{"formula": "Ga2SeTe2", "sg": "No. 8", "xc": "HSE06", "calculated widest DOS gap near the Fermi level E_F [eV]": 0.594, "calculated gap between the highest occupied and lowest unoccupied levels [eV]": 0.594, "experiment": "Ga2SeTe2 (defect zincblende with ordered vacancy planes, F-43m): band gap = 1.22 eV (optical transmission and reflectance)"}
{"formula": "ordered In0.2Ga0.8P", "sg": "No. 82", "case": "Sn_Ga center, on 1 of 12 sublattice sites", "xc": "HSE06", "calculated widest DOS gap near the Fermi level E_F [eV]": 1.979, "calculated gap between the highest occupied and lowest unoccupied levels [eV]": 0.000}
{"formula": "rutile tin dioxide", "sg": "No. 136", "case": "Mo_Sn center, on 1 of 8 sublattice sites", "xc": "rSCAN", "calculated widest DOS gap near the Fermi level E_F [eV]": 0.995, "calculated gap between the highest occupied and lowest unoccupied levels [eV]": 0.000, "experiment": "undoped SnO2 (P42/mnm): band gap = 3.6 eV (300 K, optical)"}
{"formula": "chalcopyrite silver indium sulfide", "sg": "No. 122", "xc": "HSE06", "calculated widest DOS gap near the Fermi level E_F [eV]": 1.423, "calculated gap between the highest occupied and lowest unoccupied levels [eV]": 1.423, "experiment": "band gap = 1.9 eV (chalcopyrite)"}
{"formula": "Mn2SnS6", "sg": "C2/m", "xc": "HISS", "calculated widest DOS gap near the Fermi level E_F [eV]": 0.589, "calculated gap between the highest occupied and lowest unoccupied levels [eV]": 0.589, "largest atomic spin magnetic moment [μ_B]": 3.612}
{"formula": "K2RuF2Cl4", "sg": "C2/m", "xc": "LC-ωPBE", "calculated widest DOS gap near the Fermi level E_F [eV]": 8.286, "calculated gap between the highest occupied and lowest unoccupied levels [eV]": 8.286, "largest atomic spin magnetic moment [μ_B]": 1.390}
{"formula": "LiGeBiTe3", "sg": "P3m1", "xc": "mBJ", "calculated widest DOS gap near the Fermi level E_F [eV]": 1.218, "calculated gap between the highest occupied and lowest unoccupied levels [eV]": 1.218}
{"formula": "strontium tin sulfide (SrSnS3)", "sg": "No. 63", "case": "Sb_S center (5-fold site), on 1 of 18 sublattice sites", "xc": "GW (G0W0 from r2SCAN)", "calculated widest DOS gap near the Fermi level E_F [eV]": 0.742, "calculated gap between the highest occupied and lowest unoccupied levels [eV]": 0.742}
{"formula": "calcium indium vanadium fluoride (CaInVF6)", "sg": "No. 149", "xc": "PBEsol", "calculated widest DOS gap near the Fermi level E_F [eV]": 1.857, "calculated gap between the highest occupied and lowest unoccupied levels [eV]": 0.080}
{"formula": "M'-lutetium tantalate", "sg": "No. 13", "xc": "HSE06", "calculated widest DOS gap near the Fermi level E_F [eV]": 5.676, "calculated gap between the highest occupied and lowest unoccupied levels [eV]": 5.676}
{"formula": "chalcopyrite CuBSe2", "case": "Cr_Cu center, on 1 of 8 sublattice sites", "xc": "RS-DDH", "calculated widest DOS gap near the Fermi level E_F [eV]": 1.430, "calculated gap between the highest occupied and lowest unoccupied levels [eV]": 1.430, "total spin magnetic moment of the cell [μ_B]": 5, "largest atomic spin magnetic moment [μ_B]": 4.017}
{"formula": "cubic indium germanate", "case": "S_O center (2-fold site), on 1 of 28 sublattice sites", "xc": "AM05", "calculated widest DOS gap near the Fermi level E_F [eV]": 0.582, "calculated gap between the highest occupied and lowest unoccupied levels [eV]": 0.582, "experiment": "undoped In2Ge2O7 (C2/m): band gap = 4.43 eV"}
{"formula": "NaP2SbS6", "sg": "No. 4", "case": "Se_S center (site 5 of 6), on 1 of 24 sublattice sites", "xc": "DD-r2SCANH", "calculated widest DOS gap near the Fermi level E_F [eV]": 3.503, "calculated gap between the highest occupied and lowest unoccupied levels [eV]": 3.503}
{"formula": "cadmium zinc oxide (Cd2ZnO3)", "sg": "No. 44", "case": "S_O center (next to 3 Cd and 1 Zn), 6.67% S doping", "xc": "r2SCANh", "remark": "doubtful: differences from other cells or methods may come from unequal k-meshes, smearings or other settings", "calculated widest DOS gap near the Fermi level E_F [eV]": 1.052, "calculated gap between the highest occupied and lowest unoccupied levels [eV]": 1.052}
{"formula": "scandium aluminum nitride (Sc6AlN7)", "sg": "No. 166", "xc": "HSE06", "calculated widest DOS gap near the Fermi level E_F [eV]": 1.054, "calculated gap between the highest occupied and lowest unoccupied levels [eV]": 1.054}
{"formula": "beryllium zinc telluride (Be3ZnTe4)", "sg": "No. 215", "case": "B_Be center, 8.33% B doping", "xc": "HSE06", "remark": "doubtful: the cells may be in different spin or electronic states, so their differences needn't come from the stated change", "calculated widest DOS gap near the Fermi level E_F [eV]": 1.622, "calculated gap between the highest occupied and lowest unoccupied levels [eV]": 0.235}
{"formula": "indium tin selenide (In2SnSe3)", "sg": "No. 11", "case": "Cd_In center (7-fold site), 12.5% Cd doping", "xc": "HSE06", "calculated widest DOS gap near the Fermi level E_F [eV]": 0.631, "calculated gap between the highest occupied and lowest unoccupied levels [eV]": 0.000}
{"formula": "MgCd3S2Se2", "sg": "No. 160", "case": "Bi_Mg center, on 1 of 4 sublattice sites", "xc": "DD-r2SCANH", "remark": "doubtful", "calculated widest DOS gap near the Fermi level E_F [eV]": 1.088}
{"formula": "In2GaP2Sb", "sg": "No. 119", "xc": "r2SCAN", "calculated widest DOS gap near the Fermi level E_F [eV]": 0.405, "calculated gap between the highest occupied and lowest unoccupied levels [eV]": 0.405}
{"formula": "scandium iodide", "case": "Y_Sc center in a sheet, on 1 of 8 sublattice sites", "xc": "N12-SX", "calculated widest DOS gap near the Fermi level E_F [eV]": 3.318, "calculated gap between the highest occupied and lowest unoccupied levels [eV]": 3.318}
{"formula": "post-perovskite magnesium metagermanate", "xc": "DSH", "calculated widest DOS gap near the Fermi level E_F [eV]": 6.035, "calculated gap between the highest occupied and lowest unoccupied levels [eV]": 6.035, "experiment": "MgGeO3 (Pbca): optical gap = 5.68 eV (polycrystal, 295 K, diffuse reflectance)"}
{"formula": "Bi4Sb2SeTe8", "sg": "No. 156", "xc": "LDA", "calculated widest DOS gap near the Fermi level E_F [eV]": 0.244, "calculated gap between the highest occupied and lowest unoccupied levels [eV]": 0.244}
{"formula": "delafossite silver aluminate", "sg": "No. 166", "case": "Cr_Ag center, 14.3% Cr doping", "xc": "PBEsol", "remark": "doubtful", "calculated widest DOS gap near the Fermi level E_F [eV]": 0.569, "experiment": "undoped AgAlO2 (3-layer polytype, R-3m): band gap = 3.2 eV (powder, diffuse reflectance)"}
{"formula": "barium tantalum oxide (Ba2Ta2O7)", "sg": "No. 63", "case": "V_Ba× center (12-fold site), calculated in a cell of 44 atoms", "xc": "N12-SX", "remark": "doubtful: the moment doesn't fit the electron count, so bands are partly filled on this k-mesh", "calculated widest DOS gap near the Fermi level E_F [eV]": 4.258, "calculated gap between the highest occupied and lowest unoccupied levels [eV]": 0.000, "total spin magnetic moment of the cell [μ_B]": 0.500, "largest atomic spin magnetic moment [μ_B]": 0.164}
{"formula": "ordered Mg0.6Hg0.4Se", "sg": "No. 119", "case": "Sb_Se center (next to 4 Hg), on 1 of 25 sublattice sites", "xc": "PBEsol", "calculated widest DOS gap near the Fermi level E_F [eV]": 0.403, "calculated gap between the highest occupied and lowest unoccupied levels [eV]": 0.000}
{"formula": "ordered W0.6Mo0.4S2", "case": "V_S× center (site 4 of 5) in a sheet, calculated in a cell of 30 atoms", "xc": "BLYP", "calculated widest DOS gap near the Fermi level E_F [eV]": 0.959, "calculated gap between the highest occupied and lowest unoccupied levels [eV]": 0.959}
{"formula": "hexagonal perovskite Ba5Nb4O15", "case": "Pd_Nb center (3-fold site), on 1 of 4 sublattice sites", "xc": "HSE06", "calculated widest DOS gap near the Fermi level E_F [eV]": 1.820, "calculated gap between the highest occupied and lowest unoccupied levels [eV]": 0.711, "total spin magnetic moment of the cell [μ_B]": 1, "largest atomic spin magnetic moment [μ_B]": 0.251, "experiment": "undoped Ba5Nb4O15 (P-3m1): band gap = 3.59 eV (powder, UV-vis diffuse reflectance)"}
{"formula": "Cd2BiAsO6", "sg": "No. 36", "xc": "HSE06", "calculated widest DOS gap near the Fermi level E_F [eV]": 3.688, "calculated gap between the highest occupied and lowest unoccupied levels [eV]": 3.688}
{"formula": "yttrium indium selenide (YInSe3)", "sg": "No. 161", "case": "V_Se× center, calculated in a cell of 30 atoms", "xc": "optB86b-vdW", "calculated widest DOS gap near the Fermi level E_F [eV]": 0.989, "calculated gap between the highest occupied and lowest unoccupied levels [eV]": 0.989}
{"formula": "indium gallium antimonide (InGa5Sb6)", "sg": "No. 3", "xc": "HSE06", "calculated widest DOS gap near the Fermi level E_F [eV]": 0.581, "calculated gap between the highest occupied and lowest unoccupied levels [eV]": 0.581}
{"formula": "magnesium titanium indium sulfide (Mg2TiIn3S8)", "sg": "No. 166", "xc": "HSEsol", "remark": "doubtful", "calculated widest DOS gap near the Fermi level E_F [eV]": 1.704}
{"formula": "ordered BaSe0.25Te0.75", "sg": "No. 65", "case": "H_i× center, calculated in a cell of 32 atoms", "xc": "HSE06", "calculated widest DOS gap near the Fermi level E_F [eV]": 1.520, "calculated gap between the highest occupied and lowest unoccupied levels [eV]": 0.000}